Simulation summary

[DFT (PBEsol)] HfV2WO10 in P4, at 7.5 GPa: theoretical E_gap = 1.0 eV
[DFT (PBEsol)] orthorhombic PbMnSc in Pnma: magnetization M = 0.0 μB/atom
[hybrid DFT (HSE06)] hexagonal Fe2CuAuO4 in P-6m2, biaxial ε∥ = +2.4%, (0001) plane: magnetization M = 1.2 μB/atom
[rVV10] orthorhombic In8AuAg in C222: theoretical E_gap = 0.0 eV
[DFT (r2SCAN)] monoclinic SnCo in P2_1/c: formation energy per atom = 0.3 eV/atom; vs experiment: SnCo (P6/mmm): formation enthalpy = -7 kcal/mol (298 K)
[MACE-MPA-0 (machine-learned potential)] monoclinic AuCa2Ge2 in C2/m: bulk elastic modulus = 55 GPa
[AM05] hexagonal LiO, [1-100] axis strained uniaxially by +0.75%: theoretical Eg^dir = 2.332 eV; vs experiment: unstrained LiO (P63/mmc): optical gap = 3.0 eV (powder, 295 K, UV/Vis diffuse reflectance)
[PET-MAD-S 1.6 (machine-learned potential)] BeZn4S3Se2 in I-4m2: cell volume per atom = 20 Å³/atom
[DFT (PBEsol)] tetragonal Ir6CrSc in P4/mmm: elastic stiffness constant C33 = 486.1 GPa, elastic stiffness constant C44 = 251.8 GPa, Poisson's ratio from the Hill-averaged bulk and shear moduli = 0.253, longitudinal wave velocity of the polycrystalline aggregate = 5.490 km s⁻¹, aggregate shear-wave velocity VS = 3.157 km s⁻¹, Debye temperature derived from elastic moduli = 432.2 K
[PET-OMat-S (machine-learned potential)] orthorhombic Al4Ni2CoRu in Amm2: formation energy per atom = -0.7 eV/atom
[DFT (r2SCAN)] cubic GaSb in Pa-3, biaxial ε∥ = -0.8%, (111) plane: theoretical E_gap = 0.0 eV; vs experiment: unstrained GaSb (phase not stated): band gap = 0.7 eV (direct, Γ15v-Γ1c transition)
[EV93] RaCr2Bi2 in I4/mmm, +2% biaxial strain in the (110) plane, other dimensions held: theoretical E_gap = 0.0 eV
[SevenNet-l3i5 (machine-learned potential)] trigonal TiCdTeO6 in P-31m: formation energy per atom = -1.6 eV/atom
[DFT (r2SCAN)] monoclinic ordered Rh5Si0.5Ge2.5 in Pm: density of states within about 0.4 eV of the Fermi energy = 0.497 states/eV per atom
[vdW-DF-cx] rhombohedral NbSeS in R-3m: density of states within about 0.4 eV of the Fermi energy = 0.526 states/eV per atom
[DFT (PBEsol)] IrAuF6 in R-3: G_Hill = 3.29 GPa, polycrystalline Young's modulus (Hill) = 9.46 GPa, elastic stiffness constant C11 = 32.15 GPa, elastic stiffness constant C12 = 20.10 GPa, elastic stiffness constant C13 = 23.03 GPa, elastic stiffness constant C33 = 42.99 GPa
[DFT (r2SCAN)] rhombohedral Hg4PbMg2Te7 in R3m: formation energy per atom = -0.4 eV/atom
[rev-vdW-DF2] trigonal TiSb2O6F2 in P-3m1: electron band mass = 0.40 m0
[DFT (PBEsol)] Ti6Sn2As in P-62m: elastic stiffness constant C33 = 138.0 GPa, elastic stiffness constant C44 = 73.05 GPa, Poisson's ratio from the Hill-averaged bulk and shear moduli = 0.331, longitudinal wave velocity of the polycrystalline aggregate = 5.515 km s⁻¹, aggregate shear-wave velocity VS = 2.772 km s⁻¹, Debye temperature derived from elastic moduli = 356.7 K
[DFT (r2SCAN)] tetragonal Al4SnRhSc in P4/mmm: bulk elastic modulus = 105 GPa
[revTPSS] rhombohedral BiTaLi2O6 in R3 (remark: doubtful: it includes the strain energy of another functional's geometry): formation energy per atom = -1.9 eV/atom
[r2SCAN+rVV10] monoclinic HgCN2 in P2_1/c, biaxial ε∥ = -1%, (001) plane: cell volume per atom = 15 Å³/atom; vs experiment: unstrained HgCN2 (P21/c): volume = 15.25 Å³/atom (diffraction)
[DFT (r2SCAN)] BaCaAl4Se4Te4 in C222, +0.75% uniaxial strain along [010]: longest Al–neighbour distance in the first coordination sphere = 2.656 Å, mean strain normal to the load axis = -0.154 %
[OFR2] hexagonal CuPtBa2Sb2 in P-6m2: formation energy per atom = -0.9 eV/atom
[PBEsol+DMFT] tetragonal Co5Pt2Fe7 in P4/mmm: largest persistent d-electron local moment in the paramagnet = 2.420 μB, largest instantaneous d-shell magnetic moment = 2.706 μB
[HSE06+D3(BJ)] monoclinic C2N2O6S2 in C2/c (remark: without LO-TO splitting): highest-frequency Γ mode without LO–TO splitting = 1783 cm^-1
[AM05] orthorhombic Co3V2 in Cmcm (remark: doubtful: it includes the strain energy of another functional's geometry): formation energy per atom = -0.1 eV/atom
[hybrid DFT (HSE06)] Al7P2As3Bi2 in R3m: theoretical E_gap = 0.3 eV
[HSE03] rhombohedral CrCoCl6 in R-3: magnetization M = 0.1 μB/atom
[PET-OMAD-S (machine-learned potential)] tetragonal CuAg in P4/mmm, [100] axis strained uniaxially by +2%: cell volume per atom = 14 Å³/atom
[sX-LDA] trigonal Ga4NPAs2 in P3m1: theoretical E_gap = 0.0 eV
[DFT (r2SCAN)] trigonal Ag2Si3 in P-3m1: cell volume per atom = 19 Å³/atom